Formula  Symmetry  Case  Functional  Remark  Result  lab value
Cs₃ClBr₂  P3̄m1  -  SOGGA11-X  -  calculated bandgap 6.72 eV  -
BaSn₂Te₃  P3̄m1  under uniaxial strain of +2.4% in the [0001] direction  HSE06  -  average Poisson strain -0.846 %  -
ScBi₂SeS₃Cl  Cm  -  HSE06  -  calculated minimum direct energy gap 2.870 eV  -
titanium mononitride (TiN)  P6̄m2  -  WC  -  magnetic moment per atom 0.23 μB per atom  -
Pb₂CdSnTe₄  Imma  Imma site ordering, fraction of unlike pairs = 46%  LDA  doubtful: it includes the strain energy of another functional's geometry  energy relative to the Cmmm ordering -16.86 meV per atom  -
MnAg₃  I4/mmm  cell parameters taken from MnPd₃  r²SCAN  -  calculated bandgap 0.00 eV  -
Y₃RuSn₃Ge₂  P6̄2m  under uniaxial strain of -0.75% in the [11̄00] direction  r²SCAN  -  calculated bandgap 0.00 eV  -
YGaPbSi  P4/mmm  -  HSE06  without LO-TO splitting  highest Γ-point phonon frequency 282 cm⁻¹  -
Sb4Te3  R-3m  -1.2% uniaxial strain along [0001]  r²SCAN+D3(BJ)  -  lattice constant a 4.311 Å; lattice parameter c 83.06 Å; crystal density 6.482 g/cc; average nearest-neighbor distance 3.002 Å; minimum first-shell coordination distance d_min of Sb 2.917 Å; longest Sb–neighbour distance in the first coordination sphere 3.168 Å  unstrained Sb4Te3 (R-3m): a = 4.275, c = 83.564 Å (293 K, diffraction)
SrMg₆Zn₄  P6̄m2  -  GGA-PBEsol  without LO-TO splitting  highest Γ-point phonon frequency 271 cm⁻¹  -
ScPdSn  P6̄2m  under uniaxial strain of +1% in the [0001] direction  v2-sregTM  -  DOS near EF (about ±0.2 eV) 0.356 states/eV per atom  -
TlSnBi  I4mm  -  PBEsol+D3  doubtful: it relaxed to a cell whose proportions differ from the given one's by over 8%  formation energy 0.01 eV atom⁻¹  -
C₄H₆Cl₁₀Ge₄  P1̄  under uniaxial strain of +1% in the [010] direction  MACE-MPA-0+D3(BJ) (machine-learned potential)  -  strain-induced change in total energy 0.018 meV per atom; σ (uniaxial, tension positive) 0.054 GPa  -
La3Zn2Ga2  C2/m  -  GGA-PBEsol  -  DOS near EF (about ±0.2 eV) 0.723 states/eV per atom  -
NbTe2  P63/mmc  -1% biaxial strain in the (0001) plane  rev-vdW-DF2  -  DOS near EF (about ±0.4 eV) 0.662 states/eV per atom; strain-induced change in total energy 2.312 meV per atom; mean in-plane stress σ∥ (positive = tensile) -1.316 GPa  -
Ti₃Co₄Pt  R3̄m  -  HSE06  -  formation energy -0.21 eV atom⁻¹  -
Au₃NbS₃Se  R3m  -  GGA-PBEsol  -  bulk modulus B 41 GPa  -
RbMgAgTe2  I-4m2  -  PET-MAD-S 1.6 (machine-learned potential)  -  formation energy -0.94 eV atom⁻¹  -
Ru₅Ni₃  Cmmm  -  LDA  -  calculated bandgap 0.00 eV  -
MoP  P63/mmc  -  WC  -  DOS near EF (about ±0.2 eV) 0.425 states/eV per atom; mean magnitude of the group velocity on the Fermi surface 5.911 10⁵ m/s  -
C₂H₅N₃O₃  Cc  pressure: 1 GPa  rVV10  doubtful  reciprocal of the direction-averaged inverse hole effective mass 3.372 mₑ  -
RhCo₂Ni  Pmm2  biaxial ε∥ = +1.5%, (001) plane  GGA-PBEsol  -  DOS near EF (about ±0.2 eV) 1.038 states/eV per atom; mean magnitude of the group velocity on the Fermi surface 2.815 10⁵ m/s; spin polarization ratio near the Fermi energy -39.78 %; maximum site-projected spin moment 1.789 μB; MAE per atom (> 0 for easy axis) -0.018 meV per atom; magnetocrystalline anisotropy energy density (positive for an easy axis) -0.255 MJ/m³  -
Ru₃As  Pm3̄n  -  GGA-PBEsol  -  formation energy 0.55 eV atom⁻¹  -
C₁₆H₃₀Si₂  P1̄  pressure: 1 GPa  HSE06+D3(BJ)  doubtful  electron band mass 4.96 mₑ  -
BaRh₃Pb₂  P6/mmm  -  PET-OMAD-S (machine-learned potential)  -  bulk modulus B 101 GPa  -
BaAu₂Al₂  P4/nmm  pressure: 2 GPa  GGA-PBEsol  -  DOS near EF (about ±0.2 eV) 0.587 states/eV per atom  -
UNi4Zn  F-43m  +2.4% biaxial strain in the (001) plane  r²SCAN  -  mean atomic volume 13.3 Å³/atom  -
Pt2MoS4Se2  P-6m2  -  HSE06  -  calculated bandgap 0.00 eV  -
V₂Cu₃  I4/mmm  -  r²SCAN  doubtful: the average over energy may be far from the value at the Fermi level itself, and can even change the other way  DOS near EF (about ±0.2 eV) 0.906 states/eV per atom  -
Ti3Co2Ni  C2/c  -2.25% uniaxial strain along [001], other dimensions held  r²SCAN  -  average nearest-neighbor distance 2.426 Å; minimum first-shell coordination distance d_min of Ni 2.407 Å; longest Ni–neighbour distance in the first coordination sphere 2.929 Å  -
La2RhPt3Si4  P-4m2  -  PET-OMAD-S (machine-learned potential)  -  Hill shear modulus 50.79 GPa; Hill-averaged Young's modulus 136.4 GPa; C11 203.8 GPa; C12 108.5 GPa; C13 117.4 GPa; C33 212.2 GPa  -
B4N2PAs  Cm  -  PET-OMat-S (machine-learned potential)  -  lowest Γ-point phonon frequency excluding acoustic modes (imaginary reported as negative) 123.1 cm⁻¹  -